hexagonal close-packed Os: theory against experiment

Density. Calculations give 22.13 g/cm³ with PBE, 22.72 g/cm³ with PBEsol, 22.54 g/cm³ with r2SCAN and 22.7 g/cm³ with r²SCAN+rVV10. Measurements give 22.4 g/cm³ (at 273 or 293 K), 22.6 g/cm³ (hexagonal), 22.5 g/cm³ (hexagonal) and 22.48 g/cm³ (hcp, 298 K).

C11. Calculations give 798.2 GPa with PBEsol, 778 GPa with PBE+D3, 854 GPa with PBE0, 873 GPa with HSEsol, 686.4 GPa with PET-OMat-S (machine-learned potential), 838 GPa with HSE06, 709.8 GPa with PET-OMAD-S (machine-learned potential), 820 GPa with MS2, 624 GPa with BLYP, 799.4 GPa with r²SCAN+rVV10, 821 GPa with LDA, 740 GPa with PBE, 786 GPa with r2SCAN and 800 GPa with revPBE+D3. In the lab it is 749.5 GPa (single crystal, 300 K).

Grüneisen parameter at 300 K. Calculations give 2.229 with PBE, 2.19 with PBEsol, 2.224 with r2SCAN and 1.534 with PET-OMAD-S (machine-learned potential). Experiment gives 2 (close-packed) and 2.1 (295 K, Grüneisen's first rule).